When monoclinic LaYO₄ in Cm, No. 8 is calculated with PBE0, the PBE0 band gap is 6.27 eV.
When rhombohedral HgCaO₂ in R3̄m, No. 166 is calculated with PBE0, the PBE0 band gap is 4.56 eV.
We ran PBE0 on double perovskite lanthanum zinc titanate and found that its PBE0 band gap is 5.44 eV. When La2ZnTiO6 (P21/c) is measured, the band gap is 3.9 eV (powder, diffuse reflectance).
When monoclinic Ba₂TiO₄ (barium orthotitanate) in P2₁/c, No. 14 is calculated with PBE0, the PBE0 band gap is 6.47 eV.
When rhombohedral Hf₇Ca₂O₁₆ in R3̄, No. 148 is calculated with PBE0, the PBE0 band gap is 6.72 eV.
We ran PBE0 on Cu2ZnSiTe2Se2 in C2 and found that its PBE0 band gap is 1.98 eV.
When Al2MoO6 in P42/mnm is calculated with PBE0, the PBE0 band gap is 2.98 eV.
When cubic BaK₆Br₈ in Fm3̄m, No. 225 is calculated with PBE0, the PBE0 band gap is 6.47 eV.
When Ba3Mo2O9 in R-3c is calculated with PBE0, the PBE0 band gap is 4.98 eV.
When monoclinic Mg₂Ge₃O₈ in C2/m, No. 12 is calculated with PBE0, the PBE0 band gap is 6.05 eV.